DFT results

Compound; Symmetry; Case; Method; Remark; Total magnetic moment per atom [μ_B/atom]; measured
monoclinic Cd1 Mn4 Se4 Te1; Cm, monoclinic; at the lattice parameters of CdZn₄Se₄Te; PBEsol; -; 1.9; -
rhombohedral Ni3 Pt1; R3̄m, rhombohedral; -; HISS; -; 0.8; Ni0.75Pt0.25 (alloy): saturation moment per atom 0.44 μB
monoclinic Ag3 Br4 Cl4 Cu1; C2/m, monoclinic; -; HSE06+D3(BJ); -; 0.2; -
PtNi5; P-6m2; -0.75% biaxial strain in the (0001) plane; PBEsol; -; 0.6; -
hexagonal B2 Co3 Gd1; P6/mmm, hexagonal; -; PBEsol; -; 1.2; saturation moment per atom 1.09 μB (magnetization at 4.2 K up to 7 T)
orthorhombic Gd1 In1 Pd2; Immm, orthorhombic; -; rev-vdW-DF2+U+SOC; -; 1.8; -
tetragonal Au1 Ni1 Ru4; P4/mmm, tetragonal; -; LDA; doubtful; 0.0; -
trigonal S3 Se1 Sn1 V1; P3m1, trigonal; -; r2SCAN+rVV10; -; 0.2; -
cubic Bi3 Nb4 Rh4 Sb1; P4̄3m, cubic; -; HSE06; -; 0.3; -
tetragonal Fe1 Nb5; P4/mmm, tetragonal; -0.8% (001) biaxial strain; HSE06; -; 0.1; -
tetragonal Fe1 Pd1 Pt1 Ta1; I4̄m2, tetragonal; under biaxial strain of +2% in the (001) plane, other dimensions fixed; PBEsol; -; 0.5; -
tetragonal Ag1 In1 Mn2 Te4; I4̄2m, tetragonal; -; PBEsol; -; 0.0; -
cubic Co3 Ni1; Pm3̄m, cubic; at the lattice parameters of MoCo₃; OFR2; -; 1.5; -
cubic Co1 Rh7; Fm3̄m, cubic; -; HSE06; not the ground state; 0.4; -
monoclinic Br1 I3 Mg1 V1; C2/m, monoclinic; -; vdW-DF-cx; -; 0.5; -
EuFeGe3; I4mm; -; PBEsol+U; -; 1.4; -
orthorhombic Cu1 Li1 Sc4; Cmmm, orthorhombic; -; r²SCAN; -; 0.4; -
rhombohedral Al3 V1 Zr2; R3̄m, rhombohedral; -; MS2; -; 0.2; -
Pt2CoAl; P4/mmm; -; HSE12; -; 0.5; -
monoclinic Mg2 Mo1 O8 Sc2 W1; C2/m, monoclinic; -; r2SCAN+D3(BJ)-ATM; not the ground state; 0.0; -
CsCl-type TiCo; -; -; PBEsol; -; 0.4; -
tetragonal Cr1 Fe2 N1 Sc1; P4/mmm, tetragonal; -; HSE06; -; 0.6; -
MnCoPtNi; P-1; -; WC; -; 1.5; -
Fe2Pd3Zn; P4/mmm; -; r²SCAN; -; 1.2; -
orthorhombic Ca1 Fe1 O1 S1; Cmc2₁, orthorhombic; -; r2SCAN0; -; 0.0; -
rhombohedral vanadium(IV) sulfide; R3m, rhombohedral; uniaxial [11̄00] strain of -3.6%, laterally clamped; r2SCAN+rVV10; -; 0.3; -
Eu2PdCuP2; P-6m2; on the lattice of Ca2PdCuP2; r²SCAN; -; 2.3; -
monoclinic Mo1 S4 Te1; P2/m, monoclinic; +3% (100) biaxial strain; r2SCAN+rVV10; -; 0.3; -
cubic Co4 Nb1 Ni1; F4̄3m, cubic; -; LDA (VWN); -; 0.6; -
hexagonal Mo1 N6 Ti5; P6̄2m, hexagonal; at the lattice parameters of W₅MoN₆; BEEF-vdW; -; 0.3; -
cubic Fe1 O3 Pb1; Pm3̄m, cubic; -; MS-B86bl; -; 0.7; -
tetragonal Mo1 O4 Sn1; I4₁md, tetragonal; -; PBEsol; not the ground state; 0.3; -